Simulation summary

Crystal  Symmetry  Case  Method  Remark  Result  expt.
MoPtSi (molybdenum platinum silicide)  #216  -  DFT-PBE  -  density 10.21 g cm⁻³; ⟨dNN⟩ 2.564 Å; a-axis length 5.921 Å; Pt-site bond length averaged over the 8 nearest neighbours 2.564 Å  -
Ga4AlPAs4  #119  -  PBE+D3  -  average electron effective mass 0.06 m₀  -
LiRuGa2  Fm-3m  -  DFT-PBE  -  electronic density of states near the Fermi level (within about 0.2 eV) 0.427 states/eV per atom; average band velocity magnitude at EF 7.010 10⁵ m/s  -
In4AsN3  #215  +2.25% uniaxial strain along [111]  PET-MAD-S 1.6 (machine-learned potential)  -  lowest optical phonon frequency at Γ (imaginary shown as negative) 90.11 cm-1  -
SrSc2ZrO6 (strontium scandium zirconium oxide)  #155  -  SevenNet-0 (machine-learned potential)  without LO-TO splitting  maximum zone-center phonon frequency (no LO-TO splitting) 711 cm-1  -
intermetallic IrIn  #221  +2% biaxial strain in the (001) plane  PET-OMat-S (machine-learned potential)  -  V/N 17 Å^3/atom  -
AlF3 (aluminum fluoride)  #221  -  DFT (LDA)  doubtful  harmonic mean of the directional hole effective masses 2.265 m₀  -
ZnSnO2 (zinc tin oxide)  #99  -  vdW-DF-cx  -  E_form -1.3 eV atom⁻¹  -
CdTe (cadmium telluride)  #180  -  HSE06@PBE  -  theoretical Eg 0.8 eV  CdTe (cubic, F-43m): band gap = 1.45 eV
Mg2SnSiO6  R3  on the lattice of Mg2GeSiO6  MACE-MPA-0 (machine-learned potential)  -  lowest optical phonon frequency at Γ (imaginary shown as negative) 205.6 cm-1  -
Hf4ZrW3C8 (hafnium zirconium tungsten carbide)  #8  -1.2% biaxial strain in the (001) plane  DFT-r2SCAN  -  theoretical Eg 0.0 eV  -
HgCd3S2Se2  #156  +2% biaxial strain in the (0001) plane  DFT-PBEsol  doubtful: the gap is so narrow that the bands may be inverted  average electron effective mass 0.03 m₀  -
TiTaO4  Cmmm  -3% uniaxial strain along [010], other dimensions held  DFT-PBE  -  net magnetic moment μ 0.1 μB/atom  -
LaGaB2O6  #146  -  MACE-MPA-0+D3(BJ) (machine-learned potential)  -  arithmetic mean of the Voigt and Reuss shear moduli 30.51 GPa; E_Hill 83.27 GPa; elastic stiffness constant C11 186.0 GPa; elastic stiffness constant C12 68.92 GPa; elastic stiffness constant C13 70.77 GPa; elastic stiffness constant C33 137.7 GPa  -
WC-type TaN  -  -  DFT-PBE  -  lowest optical phonon frequency at Γ (imaginary shown as negative) 512.1 cm-1  -
Y2AlAs3 (yttrium aluminum arsenide)  #187  -  PET-MAD-S 1.6 (machine-learned potential)  without LO-TO splitting  maximum zone-center phonon frequency (no LO-TO splitting) 301 cm-1  -
BaPbPBr  Pmm2  -  DFT-PBEsol  -  V/N 43 Å^3/atom  -
Cs2Ge2Br3I3  #47  at 1 GPa  HSE06@PBE  -  theoretical Eg 0.9 eV  -
4H-SiC  #186  -2.4% biaxial strain in the (0001) plane  DFT-PBEsol  -  V/N 10 Å^3/atom  unstrained SiC (R3m): volume = 10.35 Å³/atom (diffraction)
SnSi2O6  C222  -  rigid-ion Morse (force field)  -  V/N 17 Å^3/atom  -
Ag2CuSn  Pmm2  -  rev-vdW-DF2  -  electronic density of states near the Fermi level (within about 0.2 eV) 0.256 states/eV per atom  -
tausonite (SrTiO3)  -  +2% biaxial strain in the (111) plane, other dimensions held  DFT-PBE  -  lowest optical phonon frequency at Γ (imaginary shown as negative) -209.1 cm-1; average electronic part of the relative permittivity 6.458; long-wavelength refractive index n∞ averaged over polarisation directions 2.541; optical birefringence (extraordinary minus ordinary) -0.014  unstrained SrTiO3 (Pm-3m): electronic permittivity = 6.1 (from refractive index squared); unstrained SrTiO3 (cubic perovskite, Pm-3m): refractive index = 2.38 (at 633 nm, 298 K); unstrained SrTiO3 (phase not stated): size of the birefringence = 0.0024 (single crystal, fully 18O-substituted, approximate low-temperature maximum, under 1.40 kV/cm along [110], rotating analyzer)
cubic perovskite TaAgO3  -  -  WC  -  electronic density of states near the Fermi level (within about 0.2 eV) 1.321 states/eV per atom  -
InGaP2 (indium gallium phosphide)  #115  on the lattice of InGaAs2  HSE06+D3(BJ)  -  theoretical Eg 0.8 eV  InGaP2 (phase not stated): band gap = 1.83 eV (p-type)
GeSnO2  #99  -  PBE0@PBE  -  theoretical minimum direct band gap 3.248 eV  -
B2AlP3  #44  -  SevenNet-l3i5 (machine-learned potential)  -  arithmetic mean of the Voigt and Reuss shear moduli 70.74 GPa; E_Hill 183.8 GPa; ν_VRH 0.299; calculated Vickers hardness (empirical relation) 10.68 GPa; aggregate compressional wave velocity VP 9.326 km/s; polycrystalline transverse sound velocity 4.994 km/s  -
InGaO3  R3c  -  DFT-PBE  -  lowest optical phonon frequency at Γ (imaginary shown as negative) 126.1 cm-1  -
RuNbN2 (ruthenium niobium nitride)  #156  at 10 GPa  MACE-MPA-0 (machine-learned potential)  -  V/N 11 Å^3/atom  -
Li3Zr2Ir3B (lithium zirconium iridium boride)  #160  -1.5% uniaxial strain along [0001]  PET-OMAD-S (machine-learned potential)  -  strain energy Es 1.845 meV per atom; applied uniaxial stress (σ > 0 for tension) -2.886 GPa  -
LaScO3 (lanthanum scandium oxide)  #12  at 9 GPa  DFT-PBE  -  theoretical minimum direct band gap 3.868 eV  LaScO3 (Pnma) at ambient pressure: band gap = 6.0 eV (onset of optical conductivity)
Al2NbSbO8  #8  -  optB88-vdW  -  average electron effective mass 0.62 m₀  -
SnSiO4  #65  on the lattice of SnGeO4  DFT-PBE  -  θD from elastic constants 613.5 K  -